DFT results

At the r2SCAN level, the lithium strontium bromide Li₂SrBr₄ [Imma, #74] shows a mass per unit volume of 3.41 g/cm^3, an E_hull (compound itself excluded from the hull) of 46 meV atom⁻¹ and an atomization energy per atom of 3.45 eV atom⁻¹. According to r2SCAN, the (001) surface of WNiBe [Imma] (no spin) has an E_surf of 3.2 J m⁻². According to r2SCAN, intermetallic Y₅Sn₄ [P6₃/mcm, #193] has an enthalpy of formation of -0.8 eV atom⁻¹. According to DD-r²SCANH with spin-orbit coupling, digallium tritelluride [Cc, #9] has a bandgap difference (lowest direct − fundamental, DD-r2SCANH) of 0.17 eV. According to an estimate of Ce³⁺'s light (PBEsol ΔSCF and a learned potential's force constants, scaled to measurement), YOI [P4/nmm] has a predicted energy of the 5d–4f luminescence of Ce³⁺ of 3.10 eV. According to r2SCAN, the calcium gallium arsenide Ca₃GaAs₃ [Pnma, #62] has a mass per unit volume of 4.01 g/cm^3, an E_hull (compound itself excluded from the hull) of -22 meV atom⁻¹ and an atomization energy per atom of 3.73 eV atom⁻¹. Measurements on it find a density of 4.02 g/cm³ (orthorhombic, calculated from X-ray cell). According to HSE06, the yttrium scandium oxide Y₄Sc₂O₉ [C2/m, #12] has a calculated direct band gap of 5.53 eV. At the PBEsol level, inverse spinel Mg2TiO4 [Imma] shows a shear modulus of elasticity of 73 GPa and a modulus of elasticity in tension of 188 GPa. At the LDA level, intermetallic Zr₂W₃Re [R3̄m, #166] shows a bulk modulus B_0 of 249 GPa. At the RPBE level, the (100) surface of Nb14S5 [Pnma] shows a ΔE_H (RPBE) of -0.91 eV. According to r2SCAN, the protactinium vanadium oxide PaVO₅ [Pma2, #28] has a total magnetic moment per atom of 0.0 μB per atom. At the r²SCAN+rVV10 level, Sr6Ca2As2Te5 [R-3m] shows a calculated E_g of 2.0 eV. According to B3LYP, Al₁₅AsCu₁₆S₁₆Te₁₆ [P1, #1] (without spin polarization) has a calculated E_g of 2.3 eV. According to r²SCAN+rVV10, the strontium cadmium chloride Sr₄CdCl₁₀ [I4/m, #87] has a mass per unit volume of 3.37 g/cm^3, an E_hull (compound itself excluded from the hull) of 62 meV atom⁻¹ and an atomization energy per atom of 4.05 eV atom⁻¹. According to r2SCAN, a (112̄0)-oriented surface of intermetallic Ni₂PtGa₃ [P6/mmm, #191] (without spin polarization) has an E_surf of 1.6 J m⁻². At the r2SCAN level, the chromium niobium oxide CrNbO [P4/nmm, #129] shows an enthalpy of formation of -1.1 eV atom⁻¹. At the DD-RSH-CAM level, the beryllium scandium aluminum oxide BeScAlO₄ [Pnma, #62] shows a calculated E_g of 8.9 eV. According to r2SCAN, a (0001)-oriented surface of intermetallic La₂CuGa₃ [P6̄m2, #187] has an E_surf of 1.2 J m⁻². At the r²SCAN+D4 level, the rhodium molybdenum telluride RhMoTe₄ [Pmn2₁, #31] (remark: the magnetic order is undecided) shows a highest magnetic moment on any atom of 0.97 Bohr magnetons, a volume magnetization μ_0M of 0.08 T, a magnitude of the spin polarisation of the Fermi-level density of states of 42 % and an energy change from FM to the most stable non-FM ordering of 3 meV per magnetic atom. According to r2SCAN, intermetallic NiPt₂ [P3̄m1, #164] has a highest magnetic moment on any atom of 1.17 Bohr magnetons, a volume magnetization μ_0M of 0.00 T, a magnitude of the spin polarisation of the Fermi-level density of states of 0.00 % and an energy change from FM to the most stable non-FM ordering of -14 meV per magnetic atom. According to HSE06, Mg3AsN [P63/mmc] has a calculated direct band gap of 0.34 eV and a calculated band gap with SOC of 0.28 eV. According to r2SCAN, P2O5 [P41212] has a STH binding energy of 0.85 eV and a position of the hole polaron level relative to the valence band edge of 2.28 eV. According to r²SCAN+rVV10, Rb2GeCl4 [P21212] has an average volume per atom of 32 Å^3/atom. At the r²SCAN+rVV10 level, GeTe₅Zn₄ [I4̄, #82] shows a shear modulus of elasticity of 4 GPa and a modulus of elasticity in tension of 12 GPa. According to r2SCAN, kyawthuite (bismuth antimonate) has an enthalpy of formation of -1.5 eV atom⁻¹. According to r²SCAN+U+rVV10, the sodium iron oxide Na₇Fe₉O₁₈ [P1̄, #2] has an enthalpy of formation of -1.7 eV atom⁻¹. At the r2SCAN level, AgMgPS₄ [Pna2₁, #33] shows an average volume per atom of 22 Å^3/atom. At the HSE06+D3 level, Rb2Cu2TeS [Pmma] shows a total magnetic moment per atom of 0.0 μB per atom. At the r²SCAN+rVV10 level, the hafnium nickel arsenide Hf₃Ni₃As₄ [I4̄3d, #220] shows a bulk modulus B_0 of 161 GPa. At the r2SCAN level, ClGe₂SY₂ [P4/nmm, #129] shows a mass per unit volume of 5.15 g/cm^3, an E_hull (compound itself excluded from the hull) of 74 meV atom⁻¹, an atomization energy per atom of 4.92 eV atom⁻¹ and a density of states at the Fermi energy of 0.13 per eV per atom. At the r2SCAN level, a (001)-oriented surface of orthorhombic antiperovskite Ba₃GeO shows an E_surf of 0.5 J m⁻². At the r²SCAN+rVV10 level, Pb2CdS3 [P3m1] shows a mass per unit volume of 7.17 g/cm^3, an E_hull (compound itself excluded from the hull) of 30 meV atom⁻¹ and an atomization energy per atom of 3.47 eV atom⁻¹.